First-principles data

Compound, Space group, System, expt., Theory, Remark, Result
tetragonal Ga₇As₅Sb₂, I4̄m2, cell parameters taken from Al₇As₅Sb₂, -, CAM-B3LYP, "doubtful: the k-mesh, or the interpolation on it, may be too coarse", theoretical electronic band gap 4.54 eV
AgBiF4, P4/mmm, -, -, LDA, doubtful, harmonic average of the effective mass of holes over crystal directions 4.025 m0
tetragonal nitrogen (N), P4₂/mnm, pressurized to 3 GPa, -, r2SCAN+D3(BJ), doubtful: two programs disagree under rVV10, cell volume per atom 15.1 Å³/atom
Pd9InSb2, P-3m1, on the lattice of Ni9InSb2, -, MACE-MPA-0 (machine-learned potential), -, wavenumber of the lowest-lying optical phonon at the Brillouin zone centre (negative if imaginary) 109.8 cm^-1
BeCd2S3, P-3m1, -, -, BEEF-vdW, -, theoretical min. direct gap 1.087 eV
HfVS2Te2, P-6m2, on the lattice of HfMoS2Te2, -, PBEsol+DMFT, -, max. long-lived d moment (PM state) 0.760 μB; max. d-shell μ_inst 1.991 μB; m*/m_band 1.655
ThCr2Si2-type Co₂SrSi₂, -, -, -, HSE, -, wavenumber of the lowest-lying optical phonon at the Brillouin zone centre (negative if imaginary) 154.6 cm^-1
orthorhombic Ga₂In₃PAs₄, Imm2, -, -, LDA, -, theoretical electronic band gap 0.00 eV
monoclinic In₂HgSe₂Te₂, C2, -, -, GGA-PBEsol, -, K_0 28 GPa
rhombohedral Sn₅InNi₆, R32, -, -, BLYP, -, DOS within ~0.4 eV of E_F 0.515 states/eV per atom
Mg3Zr4Al, P4/mmm, -, -, HISS, -, DOS within ~0.2 eV of E_F 0.466 states/eV per atom
CdIn2PbCl6, R3, -, -, LDA, -, harmonic average of the effective mass of holes over crystal directions 4.852 m0
trigonal Zr₂S, P3̄m1, -, -, r²SCAN, doubtful: two programs disagree under PBEsol, cell volume per atom 20.3 Å³/atom
MnNb2O6, C2/m, -, -, GGA-PBEsol, -, K_0 114 GPa
ZrTe, Fm-3m, -, -, r2SCAN+SOC, -, DOS within ~0.2 eV of E_F 1.013 states/eV per atom; mean magnitude of the group velocity on the Fermi surface 5.820 10⁵ m/s
orthorhombic Pb₃SeTe₂, Immm, cell parameters taken from Ba₃SeTe₂, -, r²SCAN, -, theoretical electronic band gap 1.20 eV
trigonal B₆PAs₃Sb₂, P3m1, -, -, GGA-PBEsol, -, polycrystalline transverse sound velocity 4.612 km/s; Debye temperature from elastic constants 617.9 K
Zn2CdHgS3Se, Pm, "+2.4% biaxial strain in the (001) plane, other dimensions held", -, PET-OMAD-S (machine-learned potential), without LO-TO splitting, highest phonon wavenumber at q = 0 (without LO–TO splitting) 289 cm^-1
tetragonal Ru₅TaSi₄, P4/mmm, pressurized to 2 GPa, -, GGA-PBEsol, -, DOS within ~0.2 eV of E_F 0.360 states/eV per atom
tetragonal AlCuRh₂, P4/mmm, -, -, GGA-PBEsol, -, formation enthalpy -0.52 eV per atom
cubic NbWTa₂, F4̄3m, -, -, r²SCAN, without LO-TO splitting, highest phonon wavenumber at q = 0 (without LO–TO splitting) 213 cm^-1
orthorhombic PbSnSeTe, Pmm2, -, -, r²SCAN, -, formation enthalpy -0.44 eV per atom
montroydite (HgO), Pnma, +2.25% shear strain between [100] and [001], -, PET-OMAD-S+D3(BJ) (machine-learned potential), without LO-TO splitting, highest phonon wavenumber at q = 0 (without LO–TO splitting) 576 cm^-1
zinc-blende cadmium sulfide, F4̄3m, "+2.4% strain along [111], no Poisson relaxation", "CdS (F-43m): highest zone-centre phonon = 246 cm⁻¹ (film, 4.1 nm, 100 K, in situ resonant Raman)", r²SCAN, without LO-TO splitting, highest phonon wavenumber at q = 0 (without LO–TO splitting) 218 cm^-1